Calculated properties

Calculations on Au₆AgIn₂ (P4₂/mnm) with r2SCAN meta-GGA yield a volume of 18.2 Å3/atom.
With DFT (PBEsol), we obtain for Pt₂Sn₃ (R3̄c) a volume of 22.6 Å3/atom. Experiment gives Pt2Sn3 (P63/mmc) a volume of 21.08 Å³/atom (diffraction).
With MACE-MPA-0 (machine-learned potential), we obtain for lanthanum aluminium oxide (LaAlO₃) (Imma) a volume of 11.2 Å3/atom. Measurements on LaAlO3 (Pm-3m) find a volume of 11.08 Å³/atom (diffraction).
With PET-MAD-S 1.6 (machine-learned potential), we obtain for Zr3TaSi2 (Fmm2) a volume of 18.4 Å3/atom.
Calculations on PbBi2Se4 (C2/m) with rev-vdW-DF2 yield a volume of 29.1 Å3/atom.
With r2SCAN meta-GGA, we obtain for ScPd₆PbGe (P6̄) a volume of 16.6 Å3/atom.
With DFT (PBEsol), we obtain for SrIrCuZn (R3m) a volume of 20.7 Å3/atom.
Calculations on Ni₂RhAl₄ (I4/mmm) with HSE06 hybrid DFT yield a volume of 13.9 Å3/atom.